Relaxed structures from a DFT study of Ir on Hf's site in HfSiO4 (I41/amd)

They can include metastable forms and reference structures, such as a clean host or a free molecule. Learned potentials proposed many of the starting structures, and made any amorphous part.

A periodic cell (Hf15IrO64Si16, charge +2, atomic moments summing to 2.8 μB), relaxed in r2SCAN with forces of up to 0.19 eV/Å left:
96
Lattice="6.5812 -6.5812 5.9708 6.5812 6.5812 5.9708 -6.5812 -6.5812 5.9708" pbc="T T T"
O -1.213 -1.649 2.652
O 1.214 -1.648 2.652
Si 0 -1.643 3.735
Hf 3.28 1.647 3.724
O 3.353 -2.861 4.158
O 3.33 -0.424 4.156
O 0 -2.858 4.818
O 0 -0.424 4.808
Hf 0 -4.938 5.237
Si 3.34 -1.64 5.221
O -4.515 -4.934 5.64
O -2.077 -4.931 5.633
O 2.077 -4.932 5.632
O 4.515 -4.934 5.639
O 2.085 1.645 5.629
O 4.528 1.628 5.644
O 2.144 -1.648 6.316
O 4.59 -1.62 6.358
Si -3.293 -4.933 6.716
Si 3.293 -4.933 6.716
Hf 0 -1.645 6.701
Ir 6.578 -1.553 6.663
Si 3.297 1.641 6.718
Hf 6.583 4.957 6.741
O 0.001 -6.149 7.117
O 6.581 -6.067 7.126
O 0 -3.711 7.142
O 6.581 -3.602 7.059
O 6.58 0.361 7.083
O 6.582 2.798 7.113
O -3.296 -6.148 7.802
O 3.296 -6.147 7.803
O -3.29 -3.709 7.793
O 3.291 -3.709 7.793
O 3.308 0.416 7.791
O 3.293 2.856 7.803
Hf -3.295 -8.224 8.2
Hf 3.294 -8.224 8.202
Si 0 -4.943 8.2
Si 6.581 -4.842 8.199
Hf 3.248 -1.647 8.246
Si 6.582 1.62 8.225
O -1.219 -8.197 8.617
O 1.219 -8.198 8.616
O 5.375 -1.657 8.633
O 7.798 -1.655 8.641
O -1.206 -1.64 8.614
O 1.207 -1.64 8.614
O -1.204 -4.966 9.302
O 1.205 -4.965 9.302
O 5.365 -4.864 9.271
O 7.798 -4.863 9.272
O 5.361 1.607 9.277
O 7.801 1.606 9.278
Si 0 -8.299 9.657
Hf 3.301 -4.935 9.698
Si 0.001 -1.643 9.698
Si 6.583 -1.648 9.728
Hf 3.282 1.641 9.708
Hf 9.88 1.641 9.704
O 3.227 -9.442 10.13
O 3.251 -7.005 10.127
O 3.275 -2.86 10.118
O 9.892 -2.86 10.12
O 3.292 -0.437 10.115
O 9.875 -0.437 10.117
O -0.001 -9.542 10.674
O 0 -2.856 10.782
O 6.581 -2.856 10.8
O 0 -0.453 10.801
O 6.58 -0.427 10.785
O 0.002 -7.143 10.866
Hf 0.001 -11.576 11.168
Si 3.239 -8.221 11.193
Hf 0.002 -4.855 11.15
Hf 6.581 -4.933 11.194
Si 3.284 -1.646 11.206
Si 9.881 -1.646 11.207
O 2.054 -4.954 11.616
O 4.498 -4.936 11.601
O 1.989 -8.202 12.33
O 4.437 -8.229 12.286
O 2.062 -1.646 12.279
O 4.502 -1.648 12.279
O 8.662 -1.648 12.279
O 11.102 -1.646 12.281
Si 3.285 -4.94 12.689
Hf 6.581 -1.641 12.679
O 6.582 -6.162 13.079
O 6.582 -3.72 13.114
O 3.275 -6.166 13.762
O 3.289 -3.724 13.774
Hf 3.333 -8.227 14.214
Si 6.581 -4.957 14.169
O 5.364 -4.984 15.249
O 7.799 -4.984 15.249

A periodic cell (Hf15IrO64Si16, charge -5), relaxed in r2SCAN with forces of up to 0.32 eV/Å left:
96
Lattice="6.5812 -6.5812 5.9708 6.5812 6.5812 5.9708 -6.5812 -6.5812 5.9708" pbc="T T T"
O -1.243 -1.667 2.732
O 1.244 -1.668 2.732
Hf 3.312 1.677 3.731
Si 0 -1.635 3.771
O 3.304 -0.424 4.129
O 3.345 -2.863 4.164
O 0 -0.406 4.832
O 0 -2.822 4.885
Si 3.32 -1.628 5.227
Hf 0 -4.898 5.366
O -4.517 -4.957 5.615
O 4.518 -4.957 5.617
O 4.534 1.567 5.648
O -2.107 -4.92 5.701
O 2.106 -4.92 5.701
O 2.099 1.637 5.675
Ir 6.582 -1.424 6.006
O 2.094 -1.637 6.299
O 4.528 -1.569 6.29
Si -3.342 -4.916 6.738
Si 3.342 -4.916 6.738
Si 3.328 1.617 6.733
Hf 6.58 4.891 6.713
Hf 0.001 -1.65 6.792
O 6.582 -3.869 7.02
O 0 -6.146 7.122
O 0.002 -3.763 7.166
O 6.582 -6.277 7.254
O 6.582 2.941 7.277
O 6.583 0.496 7.43
O -3.345 -6.143 7.797
O 3.344 -6.143 7.797
O -3.451 -3.679 7.765
O 3.449 -3.678 7.765
O 3.399 0.419 7.818
O 3.315 2.849 7.796
Hf -3.26 -8.226 8.218
Hf 3.261 -8.226 8.217
Si 6.581 -4.959 8.206
Hf 3.38 -1.639 8.22
Si 0 -5.077 8.402
Si 6.581 1.764 8.369
O -1.241 -8.259 8.563
O 1.242 -8.257 8.564
O -1.222 -1.639 8.642
O 1.223 -1.639 8.643
O 5.261 -1.671 8.831
O 7.902 -1.671 8.831
O -1.405 -4.63 9.107
O 1.404 -4.631 9.11
O 1.331 1.308 9.195
O 5.372 -4.918 9.313
O 7.791 -4.918 9.313
O 5.353 1.76 9.429
O 7.81 1.76 9.428
O -0.002 -6.442 9.635
Hf 3.27 -4.905 9.7
Si 0 -1.665 9.74
Si 6.582 -1.631 9.717
Hf 3.277 1.625 9.727
Hf 9.887 1.624 9.73
O 0.001 -10.024 9.776
Si 0 -8.259 9.757
O 3.238 -9.444 10.134
O 3.278 -7.005 10.101
O 3.261 -2.873 10.166
O 9.902 -2.873 10.167
O 3.279 -0.423 10.162
O 9.884 -0.423 10.162
O 6.581 -2.847 10.838
O 0 -0.42 10.82
O 6.582 -0.403 10.814
O 0 -2.83 10.853
Hf -0.001 -11.502 11.181
Si 3.263 -8.209 11.198
Si 3.282 -1.647 11.212
Si 9.881 -1.647 11.212
Hf 6.582 -4.93 11.264
Hf -0.001 -5.478 11.428
O 2.048 -5.015 11.619
O 4.483 -4.944 11.645
O 2.055 -8.15 12.261
O 4.488 -8.218 12.271
O 2.089 -1.64 12.314
O 4.502 -1.641 12.27
O 8.661 -1.641 12.27
O 11.074 -1.64 12.314
Si 3.255 -4.964 12.704
Hf 6.582 -1.634 12.711
O 6.581 -6.095 13.105
O 6.582 -3.719 13.102
O 3.183 -6.161 13.789
O 3.266 -3.733 13.768
Hf 3.203 -8.222 14.193
Si 6.582 -4.834 14.313
O 5.251 -5.273 15.165

A periodic cell (Hf15IrO64Si16, charge -4, atomic moments summing to 1 μB), relaxed in r2SCAN with forces of up to 0.40 eV/Å left:
96
Lattice="6.5812 -6.5812 5.9708 6.5812 6.5812 5.9708 -6.5812 -6.5812 5.9708" pbc="T T T"
O -1.243 -1.646 2.717
O 1.244 -1.646 2.717
Hf 3.309 1.68 3.73
Si 0 -1.655 3.756
O 3.303 -0.419 4.13
O 3.322 -2.862 4.167
O 0 -2.873 4.841
O 0 -0.439 4.824
Si 3.298 -1.624 5.228
Hf 0.001 -4.962 5.317
O -4.501 -4.98 5.619
O 4.502 -4.98 5.619
O 4.516 1.607 5.645
O -2.093 -4.922 5.675
O 2.094 -4.922 5.675
O 2.084 1.629 5.669
Ir 6.582 -1.353 6.111
O 2.072 -1.662 6.296
O 4.491 -1.533 6.304
Si -3.321 -4.924 6.729
Si 3.321 -4.924 6.729
Si 3.311 1.627 6.732
Hf 6.581 4.917 6.719
Hf 0.001 -1.742 6.768
O 0 -6.177 7.114
O 6.582 -3.851 7.058
O 0.001 -3.81 7.143
O 6.582 -6.259 7.222
O 6.582 0.582 7.208
O 6.582 2.989 7.307
O -3.291 -6.14 7.803
O 3.291 -6.14 7.803
O -3.415 -3.693 7.771
O 3.415 -3.693 7.771
O 3.326 0.428 7.821
O 3.316 2.853 7.801
Hf -3.262 -8.228 8.223
Hf 3.262 -8.228 8.221
Si 6.582 -4.962 8.203
Hf 3.376 -1.642 8.219
Si 6.582 1.733 8.303
Si 0 -5.08 8.36
O -1.233 -8.299 8.593
O 1.233 -8.299 8.593
O -1.221 -1.689 8.643
O 1.222 -1.689 8.643
O 5.268 -1.648 8.822
O 7.895 -1.648 8.822
O -1.347 -4.616 9.188
O 1.347 -4.616 9.19
O 5.372 -4.942 9.313
O 7.791 -4.942 9.313
O 5.356 1.667 9.371
O 7.807 1.667 9.371
O 0 -6.426 9.618
Hf 3.272 -4.901 9.7
Si 0 -1.721 9.737
Si 6.581 -1.655 9.722
Hf 3.278 1.633 9.722
Hf 9.885 1.633 9.723
Si 0 -8.143 9.775
O 3.26 -9.443 10.137
O 3.279 -7.001 10.101
O 3.282 -2.87 10.166
O 9.881 -2.87 10.165
O 3.259 -0.421 10.153
O 9.904 -0.42 10.153
O 0 -9.745 10.341
O 6.581 -2.882 10.833
O 0 -0.472 10.796
O 6.581 -0.441 10.831
O 0 -2.9 10.861
Hf 0 -11.491 11.21
Si 3.284 -8.205 11.199
Hf 0 -5.206 11.247
Hf 6.582 -4.958 11.211
Si 3.287 -1.642 11.213
Si 9.876 -1.642 11.212
O 2.066 -4.975 11.616
O 4.498 -4.953 11.64
O 4.51 -8.244 12.267
O 2.092 -8.115 12.275
O 2.09 -1.64 12.31
O 4.506 -1.646 12.281
O 8.657 -1.646 12.28
O 11.073 -1.64 12.31
Si 3.271 -4.955 12.703
Hf 6.582 -1.684 12.731
O 6.582 -6.21 13.08
O 6.582 -3.786 13.122
O 3.256 -6.153 13.792
O 3.266 -3.729 13.772
Hf 3.205 -8.223 14.191
Si 6.582 -5.017 14.191
O 5.32 -5.104 15.198
O 7.843 -5.103 15.198

A periodic cell (Hf15IrO64Si16, charge +3), relaxed in HSE06:
96
Lattice="6.5812 -6.5812 5.9708 6.5812 6.5812 5.9708 -6.5812 -6.5812 5.9708" pbc="T T T"
O -1.204 -1.647 2.644
O 1.205 -1.647 2.644
Si 0 -1.646 3.731
Hf 3.286 1.64 3.731
O 3.326 -2.86 4.15
O 3.326 -0.432 4.15
O 0 -2.851 4.818
O 0 -0.442 4.818
Hf 0.001 -4.926 5.228
Si 3.349 -1.646 5.204
O -4.513 -4.936 5.642
O -2.081 -4.936 5.634
O 2.081 -4.936 5.634
O 4.514 -4.936 5.642
O 2.081 1.643 5.634
O 4.514 1.643 5.642
O 2.169 -1.646 6.315
O 4.621 -1.647 6.302
Si -3.292 -4.935 6.716
Si 3.293 -4.935 6.716
Hf 0.001 -1.646 6.691
Ir 6.581 -1.646 6.716
Si 3.293 1.643 6.717
Hf 6.581 4.936 6.741
O 0 -6.16 7.118
O 6.582 -6.059 7.117
O 0 -3.719 7.143
O 6.581 -3.607 7.13
O 6.582 0.315 7.131
O 6.582 2.766 7.117
O -3.292 -6.146 7.799
O 3.292 -6.147 7.798
O -3.291 -3.714 7.791
O 3.292 -3.714 7.791
O 3.292 0.421 7.791
O 3.292 2.854 7.799
Hf -3.301 -8.227 8.207
Hf 3.301 -8.227 8.204
Si 0 -4.949 8.199
Si 6.582 -4.879 8.228
Hf 3.209 -1.647 8.231
Si 6.582 1.586 8.229
O 5.456 -1.647 8.454
O 7.708 -1.648 8.454
O -1.199 -1.646 8.617
O 1.199 -1.646 8.617
O -1.211 -8.228 8.683
O 1.211 -8.227 8.683
O -1.197 -4.975 9.302
O 1.197 -4.975 9.303
O 5.368 -4.901 9.283
O 7.795 -4.901 9.283
O 5.368 1.61 9.283
O 7.795 1.61 9.283
Si 0 -8.227 9.719
Hf 3.295 -4.941 9.7
Si 0 -1.646 9.701
Si 6.582 -1.647 9.685
Hf 3.294 1.648 9.701
Hf 9.868 1.648 9.703
O 3.256 -9.441 10.121
O 3.256 -7.014 10.121
O 3.329 -2.843 10.101
O 9.834 -2.843 10.101
O 3.329 -0.45 10.101
O 9.834 -0.449 10.101
O 6.581 -2.857 10.721
O 6.581 -0.435 10.72
O 0 -2.845 10.786
O 0 -0.448 10.787
O 0.001 -9.354 10.949
O 0 -7.101 10.949
Hf 0 -11.6 11.173
Si 3.233 -8.227 11.175
Hf 0 -4.856 11.172
Hf 6.582 -4.947 11.198
Si 3.304 -1.646 11.205
Si 9.859 -1.646 11.204
O 2.068 -4.938 11.612
O 4.5 -4.938 11.605
O 1.961 -8.227 12.273
O 4.413 -8.227 12.287
O 2.073 -1.646 12.261
O 4.514 -1.646 12.286
O 8.649 -1.646 12.285
O 11.09 -1.646 12.261
Si 3.289 -4.939 12.687
Hf 6.582 -1.646 12.687
O 6.581 -6.154 13.113
O 6.582 -3.714 13.089
O 3.29 -6.16 13.762
O 3.29 -3.728 13.769
Hf 3.372 -8.228 14.203
Si 6.582 -4.924 14.17
O 5.385 -4.898 15.273
O 7.778 -4.899 15.274

A periodic cell (Hf15IrO64Si16, charge +2, net moment 1 μB), relaxed in HSE06 with forces of up to 0.25 eV/Å left:
96
Lattice="6.5812 -6.5812 5.9708 6.5812 6.5812 5.9708 -6.5812 -6.5812 5.9708" pbc="T T T"
O -1.216 -1.638 2.655
O 1.217 -1.638 2.654
Si 0 -1.631 3.722
Hf 3.279 1.642 3.729
O 3.389 -2.856 4.164
O 3.354 -0.427 4.172
O 0 -2.831 4.821
O 0 -0.422 4.796
Hf 0.001 -4.914 5.24
Si 3.4 -1.643 5.225
O -4.502 -4.953 5.63
O 4.503 -4.954 5.631
O -2.079 -4.925 5.64
O 2.08 -4.925 5.641
O 2.088 1.642 5.631
O 4.521 1.644 5.645
O 2.198 -1.651 6.315
O 4.671 -1.639 6.359
Si -3.296 -4.935 6.714
Si 3.296 -4.935 6.714
Hf 0.001 -1.64 6.678
Si 3.299 1.64 6.718
Hf 6.581 4.976 6.732
Ir 6.581 -1.498 6.909
O 6.582 -3.559 7.045
O 0.001 -6.129 7.109
O 6.582 -6.042 7.133
O 6.582 0.43 7.106
O 6.582 2.837 7.114
O 0 -3.706 7.151
O -3.299 -6.139 7.806
O 3.299 -6.139 7.807
O -3.3 -3.711 7.787
O 3.3 -3.711 7.787
O 3.344 0.407 7.776
O 3.279 2.849 7.803
Hf -3.277 -8.224 8.21
Hf 3.277 -8.224 8.208
Si 0.001 -4.942 8.204
Si 6.582 -4.804 8.18
Hf 3.219 -1.647 8.245
Si 6.582 1.682 8.238
O -1.205 -8.146 8.635
O 1.206 -8.147 8.636
O -1.197 -1.643 8.607
O 1.198 -1.643 8.607
O 5.432 -1.631 8.569
O 7.731 -1.631 8.569
O -1.199 -4.974 9.302
O 1.199 -4.974 9.303
O 5.373 -4.84 9.264
O 7.79 -4.84 9.264
O 5.365 1.649 9.286
O 7.798 1.649 9.286
Si 0 -8.354 9.7
Hf 3.302 -4.939 9.698
Si 0 -1.655 9.701
Hf 3.272 1.64 9.703
Hf 9.891 1.64 9.704
Si 6.582 -1.629 9.758
O 3.193 -9.437 10.135
O 3.227 -7.008 10.143
O 9.866 -2.85 10.113
O 3.298 -2.85 10.113
O 3.332 -0.453 10.109
O 9.831 -0.453 10.108
O -0.002 -9.707 10.471
O 0 -2.871 10.768
O 6.581 -2.842 10.787
O 0.001 -0.478 10.804
O 6.581 -0.409 10.774
O 0.001 -7.27 10.99
Hf 0 -11.563 11.143
Si 3.182 -8.224 11.196
Hf 0 -4.885 11.161
Hf 6.582 -4.932 11.191
Si 3.296 -1.648 11.21
Si 9.867 -1.648 11.21
O 2.061 -4.937 11.616
O 4.494 -4.94 11.601
O 1.911 -8.22 12.33
O 4.384 -8.232 12.286
O 2.076 -1.643 12.273
O 4.509 -1.65 12.284
O 8.654 -1.65 12.283
O 11.087 -1.643 12.273
Si 3.283 -4.942 12.688
Hf 6.582 -1.633 12.732
O 6.582 -6.169 13.046
O 6.581 -3.731 13.131
O 3.238 -6.174 13.746
O 3.303 -3.733 13.774
Hf 3.363 -8.228 14.217
Si 6.582 -4.987 14.165
O 5.347 -5.099 15.205
O 7.816 -5.097 15.206

A periodic cell (Hf15IrO64Si16, charge +1), relaxed in HSE06 with forces of up to 0.28 eV/Å left:
96
Lattice="6.5812 -6.5812 5.9708 6.5812 6.5812 5.9708 -6.5812 -6.5812 5.9708" pbc="T T T"
O -1.222 -1.657 2.66
O 1.21 -1.657 2.66
Si -0.006 -1.664 3.728
Hf 3.299 1.643 3.735
O 3.329 -2.869 4.173
O 3.364 -0.443 4.165
O -0.006 -2.874 4.8
O -0.006 -0.465 4.828
Hf -0.006 -4.944 5.217
Si 3.381 -1.654 5.237
O -4.511 -4.959 5.641
O 4.5 -4.959 5.642
O -2.086 -4.943 5.638
O 2.075 -4.943 5.638
O 2.07 1.631 5.648
O 4.488 1.667 5.632
O 2.159 -1.645 6.313
O 4.605 -1.655 6.363
Si -3.299 -4.943 6.721
Si 3.287 -4.943 6.721
Hf -0.006 -1.656 6.694
Si 3.287 1.642 6.719
Hf 6.575 4.898 6.728
Ir 6.575 -1.795 6.91
O 6.574 0.319 7.046
O 6.575 -6.16 7.128
O 6.576 -3.778 7.106
O -0.006 -3.714 7.084
O 6.576 2.78 7.146
O -0.005 -6.149 7.167
O -3.282 -6.153 7.804
O 3.27 -6.153 7.805
O -3.334 -3.718 7.783
O 3.322 -3.718 7.783
O 3.28 0.425 7.796
O 3.292 2.848 7.807
Hf -3.286 -8.236 8.22
Hf 3.274 -8.236 8.221
Si 6.576 -4.976 8.232
Si -0.006 -4.894 8.204
Hf 3.236 -1.652 8.225
Si 6.575 1.525 8.178
O -1.212 -8.313 8.643
O 1.2 -8.315 8.643
O -1.209 -1.652 8.615
O 1.198 -1.651 8.615
O 5.419 -1.668 8.577
O 7.732 -1.664 8.577
O -1.241 -4.788 9.242
O 1.23 -4.786 9.242
O 5.362 -4.96 9.296
O 7.789 -4.961 9.297
O 5.368 1.563 9.271
O 7.783 1.561 9.271
Si -0.005 -8.114 9.714
Hf 3.269 -4.938 9.706
Si -0.006 -1.635 9.704
Hf 3.295 1.642 9.704
Hf 9.856 1.641 9.704
Si 6.575 -1.668 9.751
O 3.241 -9.449 10.144
O 3.205 -7.025 10.135
O 3.332 -2.846 10.109
O 9.819 -2.846 10.109
O 3.302 -0.448 10.112
O 9.849 -0.448 10.112
O -0.003 -6.75 10.467
O 6.577 -2.885 10.778
O -0.006 -2.818 10.804
O 6.574 -0.455 10.788
O -0.006 -0.416 10.77
O -0.007 -9.19 10.999
Hf -0.005 -11.549 11.197
Si 3.188 -8.235 11.209
Hf 6.575 -4.964 11.208
Hf -0.005 -4.906 11.167
Si 3.294 -1.649 11.207
Si 9.858 -1.649 11.207
O 2.081 -4.914 11.603
O 4.5 -4.949 11.618
O 1.964 -8.237 12.334
O 4.411 -8.226 12.284
O 2.074 -1.653 12.272
O 11.076 -1.654 12.273
O 4.504 -1.648 12.286
O 8.647 -1.647 12.285
Si 3.283 -4.939 12.689
Hf 6.576 -1.665 12.734
O 6.575 -6.165 13.133
O 6.575 -3.745 13.086
O 3.291 -6.156 13.767
O 3.277 -3.733 13.778
Hf 3.335 -8.232 14.195
Si 6.575 -4.929 14.187
O 5.376 -4.886 15.284
O 7.775 -4.887 15.283

A periodic cell (Hf15IrO64Si16, net moment 1 μB), relaxed in HSE06:
96
Lattice="6.5812 -6.5812 5.9708 6.5812 6.5812 5.9708 -6.5812 -6.5812 5.9708" pbc="T T T"
O -1.213 -1.649 2.649
O 1.214 -1.649 2.649
Si 0 -1.649 3.717
Hf 3.3 1.639 3.739
O 3.331 -2.858 4.154
O 3.331 -0.44 4.154
O 0 -2.855 4.801
O 0 -0.443 4.801
Hf 0 -4.924 5.247
Si 3.388 -1.649 5.239
O -4.509 -4.935 5.639
O -2.084 -4.932 5.649
O 2.084 -4.932 5.649
O 4.51 -4.935 5.64
O 2.084 1.633 5.649
O 4.51 1.636 5.64
O 2.135 -1.649 6.296
O 4.6 -1.649 6.327
Si -3.302 -4.935 6.719
Si 3.303 -4.935 6.72
Hf 0 -1.649 6.687
Si 3.303 1.636 6.72
Hf 6.58 4.932 6.711
O 0 -6.128 7.15
O 6.582 -6.09 7.135
O 0 -3.708 7.111
O 6.582 2.792 7.134
O 6.582 -3.626 7.177
Ir 6.582 -1.649 7.196
O 6.582 0.328 7.177
O -3.299 -6.144 7.8
O 3.299 -6.145 7.8
O -3.318 -3.719 7.792
O 3.317 -3.718 7.792
O 3.317 0.42 7.793
O 3.298 2.847 7.8
Hf -3.273 -8.23 8.213
Hf 3.273 -8.23 8.212
Si 0 -4.907 8.209
Si 6.581 -4.902 8.227
Hf 3.241 -1.649 8.202
Si 6.581 1.604 8.227
O -1.211 -8.231 8.599
O 1.211 -8.231 8.599
O -1.2 -1.649 8.612
O 1.201 -1.649 8.612
O 5.35 -1.649 8.728
O 7.814 -1.65 8.729
O -1.225 -4.855 9.261
O 1.226 -4.855 9.261
O 5.371 -4.913 9.302
O 7.792 -4.913 9.302
O 5.371 1.615 9.302
O 7.792 1.615 9.302
Si 0 -8.23 9.714
Hf 3.282 -4.942 9.707
Si 0 -1.649 9.712
Hf 3.283 1.644 9.707
Hf 9.881 1.644 9.709
Si 6.581 -1.649 9.829
O 3.25 -9.439 10.125
O 3.25 -7.021 10.125
O 3.285 -2.857 10.118
O 9.878 -2.858 10.118
O 3.285 -0.441 10.118
O 9.878 -0.44 10.118
O 0 -9.559 10.583
O 0 -6.902 10.583
O 0 -2.857 10.79
O 6.581 -2.875 10.838
O 0 -0.44 10.79
O 6.581 -0.423 10.838
Hf -0.001 -11.474 11.158
Si 3.193 -8.23 11.21
Hf -0.001 -4.987 11.158
Hf 6.582 -4.955 11.218
Si 3.285 -1.649 11.2
Si 9.878 -1.649 11.199
O 2.072 -4.945 11.61
O 4.497 -4.948 11.619
O 1.981 -8.23 12.298
O 4.446 -8.23 12.267
O 2.076 -1.649 12.278
O 4.502 -1.649 12.268
O 8.66 -1.649 12.267
O 11.086 -1.649 12.277
Si 3.279 -4.945 12.69
Hf 6.582 -1.649 12.758
O 6.581 -6.172 13.082
O 6.581 -3.751 13.12
O 3.264 -6.161 13.763
O 3.283 -3.735 13.771
Hf 3.341 -8.231 14.175
Si 6.582 -4.972 14.18
O 5.356 -5.024 15.231
O 7.807 -5.024 15.232

A periodic cell (Hf15IrO64Si16, charge -1), relaxed in HSE06 with forces of up to 0.23 eV/Å left:
96
Lattice="6.5812 -6.5812 5.9708 6.5812 6.5812 5.9708 -6.5812 -6.5812 5.9708" pbc="T T T"
O -1.215 -1.649 2.658
O 1.215 -1.649 2.658
Si 0 -1.649 3.725
Hf 3.296 1.644 3.735
O 3.318 -2.86 4.148
O 3.319 -0.438 4.148
O 0 -2.857 4.805
O 0 -0.441 4.806
Hf 0.001 -4.929 5.238
Si 3.36 -1.649 5.236
O -4.5 -4.945 5.636
O 4.5 -4.945 5.636
O 4.5 1.646 5.636
O -2.08 -4.934 5.652
O 2.08 -4.934 5.651
O 2.081 1.636 5.652
O 2.106 -1.649 6.289
O 4.544 -1.648 6.328
Si -3.299 -4.938 6.72
Si 3.299 -4.938 6.72
Hf 0.001 -1.648 6.7
Si 3.299 1.639 6.72
Hf 6.581 4.933 6.71
O 0 -3.715 7.115
O 6.582 -3.707 7.147
O 6.582 0.411 7.147
O 0 -6.133 7.152
O 6.581 -6.135 7.151
Ir 6.582 -1.649 7.196
O 6.581 2.838 7.152
O -3.297 -6.149 7.796
O 3.297 -6.149 7.796
O -3.304 -3.727 7.795
O 3.305 -3.727 7.795
O 3.305 0.429 7.795
O 3.298 2.851 7.796
Hf -3.279 -8.23 8.215
Hf 3.279 -8.23 8.214
Si 0 -4.913 8.215
Si 6.582 -4.921 8.22
Hf 3.271 -1.649 8.191
Si 6.582 1.623 8.221
O -1.213 -8.231 8.594
O 1.213 -8.231 8.594
O -1.205 -1.65 8.614
O 1.205 -1.649 8.614
O 5.318 -1.65 8.761
O 7.845 -1.651 8.761
O -1.229 -4.865 9.261
O 1.229 -4.865 9.261
O 5.371 -4.929 9.306
O 7.791 -4.929 9.306
O 5.371 1.631 9.306
O 7.792 1.631 9.307
Si 0 -8.231 9.708
Hf 3.284 -4.937 9.706
Si 0 -1.649 9.71
Hf 3.283 1.64 9.707
Hf 9.879 1.64 9.706
Si 6.581 -1.65 9.803
O 3.264 -9.441 10.118
O 3.263 -7.02 10.118
O 3.276 -2.861 10.125
O 9.887 -2.862 10.125
O 3.277 -0.437 10.124
O 9.887 -0.437 10.124
O 0 -9.562 10.568
O 0 -6.898 10.566
O 0 -2.859 10.788
O 6.581 -2.872 10.836
O 0 -0.439 10.788
O 6.581 -0.426 10.835
Hf 0 -11.462 11.186
Si 3.221 -8.23 11.207
Hf 0.001 -4.998 11.186
Hf 6.582 -4.951 11.209
Si 3.283 -1.649 11.197
Si 9.88 -1.649 11.197
O 2.082 -4.935 11.607
O 4.501 -4.946 11.622
O 2.037 -8.23 12.299
O 4.475 -8.23 12.26
O 2.078 -1.649 12.28
O 4.501 -1.649 12.266
O 8.662 -1.649 12.265
O 11.084 -1.649 12.28
Si 3.282 -4.942 12.691
Hf 6.581 -1.65 12.741
O 6.581 -6.165 13.087
O 6.581 -3.747 13.122
O 3.276 -6.152 13.766
O 3.284 -3.73 13.767
Hf 3.31 -8.23 14.163
Si 6.581 -4.967 14.186
O 5.353 -5.015 15.233
O 7.81 -5.014 15.233

A periodic cell (Hf15IrO64Si16, charge -2, net moment 1 μB), relaxed in HSE06 with forces of up to 0.17 eV/Å left:
96
Lattice="6.5812 -6.5812 5.9708 6.5812 6.5812 5.9708 -6.5812 -6.5812 5.9708" pbc="T T T"
O -1.219 -1.619 2.68
O 1.22 -1.619 2.679
Si 0 -1.624 3.743
Hf 3.299 1.658 3.74
O 3.312 -2.853 4.133
O 3.314 -0.429 4.157
O 0 -2.837 4.816
O 0 -0.409 4.807
Hf 0.001 -4.927 5.234
Si 3.313 -1.652 5.232
O -4.502 -4.922 5.64
O 4.503 -4.922 5.64
O 4.493 1.671 5.639
O -2.083 -4.921 5.654
O 2.084 -4.921 5.654
O 2.079 1.644 5.654
Ir 6.581 -1.784 6.298
O 4.498 -1.705 6.325
O 2.081 -1.637 6.283
Si -3.299 -4.923 6.724
Si 3.299 -4.923 6.724
Hf 0.001 -1.63 6.728
Si 3.296 1.646 6.724
Hf 6.581 4.967 6.728
O 0 -6.119 7.137
O 0 -3.707 7.135
O 6.582 -3.739 7.096
O 6.581 0.559 7.095
O 6.582 -6.14 7.173
O 6.582 2.949 7.186
O -3.307 -6.141 7.794
O 3.307 -6.141 7.795
O -3.285 -3.727 7.812
O 3.286 -3.727 7.812
O 3.322 0.436 7.795
O 3.283 2.862 7.795
Hf -3.286 -8.216 8.212
Hf 3.286 -8.216 8.21
Si 0 -4.914 8.22
Si 6.582 -4.889 8.214
Hf 3.36 -1.645 8.22
Si 6.582 1.684 8.214
O -1.22 -8.153 8.577
O 1.22 -8.153 8.577
O -1.212 -1.634 8.622
O 1.213 -1.633 8.623
O 5.247 -1.644 8.866
O 7.916 -1.644 8.866
O -1.22 -4.909 9.278
O 1.221 -4.909 9.279
O 5.37 -4.902 9.302
O 7.793 -4.902 9.302
O 5.372 1.676 9.309
O 7.791 1.676 9.309
Si 0 -8.223 9.653
Hf 3.282 -4.923 9.71
Si 0 -1.642 9.701
Si 6.581 -1.632 9.718
Hf 3.286 1.639 9.703
Hf 9.877 1.638 9.704
O 3.27 -9.434 10.103
O 3.268 -7.01 10.127
O 3.221 -2.867 10.152
O 9.943 -2.868 10.152
O 3.235 -0.411 10.154
O 9.929 -0.411 10.154
O 0.001 -9.668 10.346
O 0 -6.945 10.662
O 0 -2.848 10.79
O 6.581 -2.843 10.838
O 0 -0.437 10.798
O 6.581 -0.412 10.823
Hf 0 -11.517 11.191
Si 3.269 -8.234 11.203
Hf 0.001 -4.94 11.244
Hf 6.582 -4.909 11.207
Si 3.271 -1.64 11.199
Si 9.892 -1.64 11.199
O 2.089 -4.911 11.609
O 4.503 -4.937 11.624
O 2.084 -8.287 12.296
O 4.501 -8.219 12.254
O 2.075 -1.633 12.298
O 4.489 -1.642 12.265
O 8.674 -1.642 12.264
O 11.088 -1.633 12.297
Si 3.286 -4.936 12.694
Hf 6.582 -1.624 12.677
O 6.581 -6.138 13.072
O 6.582 -3.715 13.148
O 3.26 -6.145 13.766
O 3.298 -3.72 13.766
Hf 3.222 -8.225 14.192
Si 6.582 -4.958 14.189
O 5.343 -5.062 15.221
O 7.82 -5.062 15.221
